[PBEsol] Heusler ZrNi2In [Fm-3m]: volume = 15.1 Å³ per atom
[PET-OMAD-S (machine-learned potential)] tetragonal CsI2Rb [P4/mmm, #123]: shear modulus (Hill average) = 4.39 GPa, Young's modulus (Hill average) = 11.51 GPa, highest zone-centre vibration of the computed cell = 71.83 cm⁻¹, energy of mixing from RbI and CsI in the Fm-3m structure = 7.018 meV/atom, Poisson's ratio (Hill average) = 0.311, longitudinal speed of sound in a polycrystal = 2.066 km/s
[PET-MAD-S 1.6 (machine-learned potential)] beta-Li3N [P63/mmc]: volume = 8.4 Å³ per atom [experiment: Li3N (P6/mmm): volume 11.36 Å³/atom (diffraction)]
[r2SCAN] cubic Nb2TaW [Fm-3m, #225]: lowest optical phonon at the zone centre (negative if imaginary) = 142.3 cm⁻¹, electron-phonon coupling constant λ = 0.707, electrons' mean free path at 300 K = 5.300 nm
[PBEsol] hexagonal N4Nb3Ta [P-6m2, #187]: density of states within about 0.2 eV of the Fermi level = 0.193 states/eV per atom, shear modulus (Hill average) = 214.6 GPa, Young's modulus (Hill average) = 533.7 GPa, elastic constant C11 = 631.8 GPa, elastic constant C12 = 230.0 GPa, elastic constant C13 = 185.0 GPa
[LDA] monoclinic Cu3Ga2InO6 [C2/m, #12]: mean electron mass = 0.47 electron masses
[SevenNet-0 (machine-learned potential)] wurtzite GeSi [P6_3mc, #186]: volume = 22.1 Å³ per atom
[PBE] HfPtSi [F-43m], +0.75% biaxial strain in the (111) plane: calculated smallest direct gap = 2.105 eV
[PBE] gamma AlTi, under 4 GPa: lowest optical phonon at the zone centre (negative if imaginary) = 275.4 cm⁻¹
[PBE+D3] AuIn2 [Fm-3m], +1.6% biaxial strain in the (001) plane: volume = 24.2 Å³ per atom [experiment: unstrained AuIn2 (Fm-3m): volume 22.91 Å³/atom (diffraction)]
[PBE+D3(BJ)] B1 BeO: energy relative to the wurtzite structure = 446.2 meV/atom
[r2SCAN] trigonal AlBNP [P3m1, #156], under 2 GPa: calculated band gap = 1.49 eV
[LAK] cubic AuGaLi2 [F-43m, #216]: density of states within about 0.2 eV of the Fermi level = 0.288 states/eV per atom, mean Fermi velocity = 10.80 10⁵ m/s
[HSE06] cubic CoRuSi [F-43m, #216]: net moment = 0.99 μB per atom
[PBE] cubic BrCs4I3 [Im-3m, #229]: longitudinal speed of sound in a polycrystal = 2.479 km/s, transverse speed of sound in a polycrystal = 1.394 km/s, elastic Debye temperature = 129.0 K
[GW (G₀W₀@PBE)] tetragonal HgMgS2 [P-4m2, #115]: calculated band gap = 1.98 eV